Simulation summary

* Ba₂ClP (space group R3̄m, no. 166), biaxially strained by -1.5% in the (101̄0) plane: DFT (PBEsol) lowest optical phonon at the zone centre (negative if imaginary) 75.94 cm⁻¹
* Cl₆Cs₂PbSr (space group P4/mmm, no. 123): PBEsol+D3 volume 34.8 Å³ per atom
* MgO₄Zn₃ (space group Amm2, no. 38): PET-OMAD-S (machine-learned potential) volume 12.4 Å³ per atom
* F₂HLi (space group R3̄m, no. 166), biaxially strained by -1% in the (0001) plane: GW (G0W0@PBE) theoretical smallest direct gap 12.61 eV
* B₁₂PbSi (space group P4/mmm, no. 123): LAK theoretical band gap 0.62 eV
* Hf2ZrTiSe8 (space group P-42m): DFT (PBE) (remark: doubtful: it includes the strain energy of another functional's geometry) energy of formation -0.96 eV per atom
* CdZnO2 (space group P4/mmm): PBE+D3(BJ) density 7.105 g/cm³, mean distance to the nearest neighbour 2.122 Å, lattice constant a 3.977 Å, lattice constant c 3.100 Å, mean distance from the Zn site to its 4 nearest neighbours 1.988 Å
* Ga₂O₃ (gallium sesquioxide) (space group Ia3̄, no. 206), P = 10 GPa: PBE0@PBE theoretical smallest direct gap 5.110 eV [expt.: Ga2O3 (β, C2/m) at ambient pressure: smallest direct gap 4.9 eV (ARPES)]
* AlAs₂Ga₃P₂ (space group Cm, no. 8), +1.5% strain applied along the [001] axis: PET-OMat-S+D3(BJ) (machine-learned potential) volume 21.7 Å³ per atom
* La3RuAl2O9 (space group P4/mmm): DFT (PBE) energy of formation -2.86 eV per atom
* HgTe₄Zn₃ (space group P3m1, no. 156): PBE0@PBE theoretical band gap 1.84 eV
* Cr₈K₂NaO₁₇ (space group Cm, no. 8): PBE+U largest spin moment on one atom 2.820 μB
* CNb₂O (space group R3̄m, no. 166), +1% strain applied along the [11̄00] axis: DFT (PBEsol) volume 11.2 Å³ per atom
* Al₃La₂O₉Sc (space group Cmmm, no. 65), P = 3 GPa: DFT (PBEsol) volume 10.2 Å³ per atom
* chalcopyrite CuAlSe2 (space group I-42d): DFT (PBE) energy of formation -0.63 eV per atom
* Ag2TaNbO6 (space group R3): DFT (PBE) density 7.767 g/cm³, mean distance to the nearest neighbour 2.033 Å, lattice constant a 5.569 Å, lattice constant c 13.98 Å, mean distance from the Ag site to its 6 nearest neighbours 2.609 Å
* C₅CrTa₄ (space group R3̄m, no. 166): DFT (PBEsol) spin polarisation near the Fermi level 14.88 %, largest spin moment on one atom 1.733 μB
* baddeleyite-type NNbO, biaxially strained by +1.5% in the (001) plane: DFT (PBEsol) volume 10.7 Å³ per atom [expt.: unstrained NNbO (P21/c): volume 10.65 Å³/atom (diffraction)]
* SnGeBi4Se8, sheet, +1.2% biaxial strain in its plane: r2SCAN meta-GGA (remark: doubtful: the k-mesh, or the interpolation on it, may be too coarse) work function 5.81 eV
* Al₃Ni₃TiW (space group R3m, no. 160), +1.2% shear deformation between [112̄0] and [0001]: DFT (PBEsol) theoretical band gap 0.00 eV
* AlGaSb₂ (space group P4̄m2, no. 115), +3% strain applied along the [110] axis: PET-OMat-S (machine-learned potential) lowest optical phonon at the zone centre (negative if imaginary) 55.39 cm⁻¹
* Al₂O₃STl₂ (space group R3̄m, no. 166): DFT (PBE) density 5.560 g/cm³, mean distance to the nearest neighbour 2.220 Å, lattice constant a 5.754 Å, lattice constant c 16.96 Å, mean distance from the Tl site to its 23 nearest neighbours 3.732 Å
* NiW₂ (space group Fm3̄m, no. 225): SevenNet-l3i5 (machine-learned potential) energy of formation 0.68 eV per atom
* CMoW (space group Pnc2, no. 30), +1% strain applied along the [100] axis: RPBE theoretical band gap 0.00 eV